Computed values

Calculations on MgAuZn2Se4 (space group I-42m) (under biaxial strain of +1.2% in the (001) plane) with r2SCAN yield a density of states within about 0.2 eV of the Fermi level of 0.642 states/eV per atom, an energy relative to the unstrained cell of 1.178 meV/atom and a mean in-plane stress, positive in tension of 0.561 GPa. Calculations on Zr3In (space group Pmmm) with r2SCAN-L (remark: doubtful) yield a mean Fermi velocity of 2.451 10⁵ m/s. With r2SCAN, we obtain for LaSc3S4 (space group Pm-3m) (+1.5% biaxial strain in the (001) plane) a density of 4.032 g/cm³, a mean distance to the nearest neighbour of 2.711 Å, a shortest distance from S to its first shell of neighbours of 2.711 Å, a longest distance from S to its first shell of neighbours of 2.763 Å and a strain normal to the (001) plane of -0.371 %. With r2SCAN, we obtain for Rb2CdF4 (space group I4/mmm) (under biaxial strain of +0.8% in the (001) plane) a volume of 19.5 Å³/atom. Calculations on Hf2GeN (space group P6_3/mmc) with SevenNet-l3i5 (machine-learned potential) yield a lowest optical phonon at the zone centre (negative if imaginary) of 49.42 cm⁻¹. With HSE06, we obtain for Tl3TeBr (space group C2/m) (under biaxial strain of +3% in the (100) plane) a longest distance from Tl to its first shell of neighbours of 3.871 Å and a strain normal to the (100) plane of -4.621 %. With vdW-DF3-opt2, we obtain for Cd4S2SeTe (space group R3m) an energy of formation of -0.55 eV/atom. With HISS+SOC, we obtain for Y3AsTe2 (space group P-3m1) (under biaxial strain of +1.5% in the (0001) plane) a computed band gap of 0.00 eV. Calculations on Ni3B (space group R-3c) with SevenNet-l3i5 (machine-learned potential) yield a bulk modulus of 192 GPa. Calculations on InGa2N3 (space group Imm2) (under biaxial strain of +2% in the (100) plane) with PET-MAD-S 1.6 (machine-learned potential) yield an energy relative to the unstrained cell of 11.18 meV/atom and a mean in-plane stress, positive in tension of 6.925 GPa. With HSE06, we obtain for Mg2ZnO3 (space group Immm) a volume of 9.5 Å³/atom. Calculations on LuBrI2 (space group P2_1/m) (under biaxial strain of +1.5% in the (010) plane) with r2SCAN+D3(BJ) yield a volume of 37.8 Å³/atom. Calculations on A15 Ti3Ir (space group Pm-3n) with LDA yield a density of states within about 0.2 eV of the Fermi level of 1.347 states/eV per atom. With r2SCAN, we obtain for zinc-blende CdTe a volume of 35.3 Å³/atom. In experiments on CdTe (F-43m), the volume is 34.01 Å³/atom (diffraction). Calculations on Mo2Sn2PtS10 (space group P-3m1) with HSE06 yield a computed band gap of 0.00 eV. With SevenNet-l3i5 (machine-learned potential), we obtain for MnSnAl (space group P42/mmc) (remark: without LO-TO splitting) a top optical phonon of 284 cm-1. Calculations on Ra2YPO6 (space group Fm-3m) with PBEsol yield a density of 8.388 g/cm³, a mean distance to the nearest neighbour of 2.039 Å, a lattice constant a of 8.087 Å and a mean distance from the P site to its 6 nearest neighbours of 1.767 Å. Calculations on Ge4Si3C (space group P3m1) with LDA yield a lowest optical phonon at the zone centre (negative if imaginary) of 65.68 cm⁻¹. Calculations on Mn2CoSn (space group F-43m) (under uniaxial strain of -2.4% in the [111] direction) with optB88-vdW yield a net moment of 1.82 μB/atom. As measured, unstrained Mn2CoSn (F-43m) has a saturation moment per atom of 0.745 μB (polycrystal, 5 K, SQUID). Calculations on V6Mo3MnCr2 (space group Cmmm) (under uniaxial strain of +2.4% in the [010] direction) with r2SCAN (remark: without LO-TO splitting) yield a top optical phonon of 338 cm-1. Calculations on Mg2Hg4Se5S (space group Cm) with PBEsol yield a volume of 27.3 Å³/atom. Calculations on BaIrGe (space group P4/nmm) (under biaxial strain of +1.5% in the (001) plane) with r2SCAN (remark: doubtful: it relaxed to a cell whose proportions differ from the given one's by over 8%) yield a volume of 30.0 Å³/atom. Calculations on Y2Sc2Se3S (space group Pm) with MACE-MPA-0 (machine-learned potential) yield an energy of formation of -1.76 eV/atom. Calculations on PdSnF6 (space group R-3) with r2SCAN yield a lowest optical phonon at the zone centre (negative if imaginary) of -51.96 cm⁻¹. With HSE06, we obtain for Sc2InAl2N5 (space group R-3m) (8 GPa) a computed band gap of 1.95 eV. Calculations on WSeTe (space group Pm) with HSE06+D3(BJ) yield a volume of 21.4 Å³/atom. With rev-vdW-DF2, we obtain for AlTe (space group R-3m) a computed smallest direct gap of 1.399 eV. Calculations on HgBe5S3Se3 (space group P3m1) with SCAN+rVV10 yield a volume of 17.3 Å³/atom. Calculations on LiAg2Si (space group Fm-3m) (same cell size and shape as LiCu2Si) with PET-OMat-S (machine-learned potential) (remark: without LO-TO splitting) yield a top optical phonon of 496 cm-1. With rMS-RPBEl, we obtain for ZrMoZn4 (space group F-43m) a density of states within about 0.2 eV of the Fermi level of 0.448 states/eV per atom. Calculations on ordered Hf0.25Zr0.75Ga (space group Cm) with r2SCAN+SOC yield an energy of formation of -0.70 eV/atom. Calculations on YCuS2 (space group P3m1) with DD-RSH-CAM yield a computed band gap of 2.84 eV.